We ran DFT (LDA) on C54 TiGe2 and found that its average DOS within approximately ±0.2 eV of the Fermi level is 0.359 states/eV per atom.
When an YPtGa3(100) slab in I-4m2 (slab thickness = 8.1 Å) is calculated with DFT-PBEsol, the average DOS within approximately ±0.2 eV of the Fermi level is 0.470 states/eV per atom.
We ran DFT (LDA) on a nanosheet of TiSnSe2Te2 in Pm (2 layers thick) and found that its average DOS within approximately ±0.2 eV of the Fermi level is 0.299 states/eV per atom.
We ran DFT-PBE on a HfNbAlC(11-20) slab in P-3m1 (slab thickness = 6.4 Å) and found that its average DOS within approximately ±0.2 eV of the Fermi level is 0.676 states/eV per atom.
We ran PBE+D3(BJ) on a sheet of NbWSn2S8 in Cm (1 layer) and found that its average DOS within approximately ±0.2 eV of the Fermi level is 0.369 states/eV per atom.
We ran DFT-PBEsol on a RuRh(001) slab in C2/m (slab thickness = 4.1 Å) and found that its average DOS within approximately ±0.2 eV of the Fermi level is 1.527 states/eV per atom.
We ran WC on a CaBe2Ge2(100) slab in P4/nmm (slab thickness = 3.9 Å) (remark: doubtful) and found that its average DOS within approximately ±0.2 eV of the Fermi level is 0.371 states/eV per atom.
We ran DFT-PBE on a (100)-oriented slab of TaTiSi2 (approximately 7 Å thick, indexed in the ordered unit cell, with V on the outermost Ti sites) and found that its average DOS within approximately ±0.2 eV of the Fermi level is 0.812 states/eV per atom and its spin polarisation in the vicinity of the Fermi level is 1.76 %.
When a TiMoCo(010) slab in Ima2 (slab thickness = 5.8 Å) is calculated with DFT-PBEsol, the average DOS within approximately ±0.2 eV of the Fermi level is 1.533 states/eV per atom.
When a ZrTiN2(11-20) slab in R-3m (slab thickness = 6.3 Å) is calculated with DFT-PBE (remark: doubtful), the average DOS within approximately ±0.2 eV of the Fermi level is 0.543 states/eV per atom.
We ran DFT-PBE on a PtNiGe2(100) slab in Pmn21 (slab thickness = 7.3 Å) and found that its average DOS within approximately ±0.2 eV of the Fermi level is 0.516 states/eV per atom.
When the (001) surface of InGaBi2 in P-4m2 (9.6 Å film) is calculated with DFT-PBEsol (remark: doubtful), the average DOS within approximately ±0.2 eV of the Fermi level is 0.329 states/eV per atom.
When VNbSe4 in Cmmm is calculated with DFT (LDA), the average DOS within approximately ±0.2 eV of the Fermi level is 0.750 states/eV per atom and the largest single-site spin moment (m_max) is 0.029 μB.
When a (100)-oriented slab of Pt2NiTe3 (ca. 8 Å thick, in the ordered crystal's own setting) is calculated with DFT-PBEsol, the average DOS within approximately ±0.2 eV of the Fermi level is 0.527 states/eV per atom.
We ran WC on HfCoNiSi2 in I-4m2 and found that its average DOS within approximately ±0.2 eV of the Fermi level is 0.747 states/eV per atom and its largest single-site spin moment (m_max) is 0.002 μB.
When a ZrTa2C3(001) slab in Immm (slab thickness = 4.8 Å) is calculated with DFT-PBE, the average DOS within approximately ±0.2 eV of the Fermi level is 0.608 states/eV per atom.
When a NiFe(10-11) slab in R-3m (slab thickness = 8.5 Å) is calculated with DFT-PBEsol, the average DOS within approximately ±0.2 eV of the Fermi level is 1.030 states/eV per atom, the spin polarisation in the vicinity of the Fermi level is -59.06 % and the largest single-site spin moment (m_max) is 2.766 μB.
We ran r²SCAN+SOC on PaC2 in I4/mmm and found that its average DOS within approximately ±0.2 eV of the Fermi level is 0.757 states/eV per atom and its ⟨vF⟩ is 3.896 10⁵ m/s.
When the (100) surface of TiMoN in I-4m2 (8.5 Å film) is calculated with DFT-PBE, the average DOS within approximately ±0.2 eV of the Fermi level is 0.753 states/eV per atom.
We ran DFT-r2SCAN on Ta6Mo in C2/m and found that its average DOS within approximately ±0.2 eV of the Fermi level is 1.042 states/eV per atom.
When a PdPtF6(11-20) slab in R-3 (slab thickness = 5.3 Å) is calculated with DFT-PBE, the average DOS within approximately ±0.2 eV of the Fermi level is 1.377 states/eV per atom.
When NaCl-type GdN is calculated with DFT-PBEsol, the average DOS within approximately ±0.2 eV of the Fermi level is 0.059 states/eV per atom, the spin polarisation in the vicinity of the Fermi level is 72.41 % and the largest single-site spin moment (m_max) is 6.810 μB. In experiments on GdN (Fm-3m), the ordered moment is 7 μB (film, 79.4 nm, for Gd, SQUID saturation magnetisation).
When a nanosheet of VSnS4 in C2/m (2 layers thick) is calculated with DFT-PBEsol, the average DOS within approximately ±0.2 eV of the Fermi level is 0.402 states/eV per atom, the spin polarisation in the vicinity of the Fermi level is 64.65 % and the largest single-site spin moment (m_max) is 0.725 μB.
When a WGeSi(100) slab in I4mm (slab thickness = 4.9 Å) is calculated with DFT-PBE, the average DOS within approximately ±0.2 eV of the Fermi level is 0.475 states/eV per atom.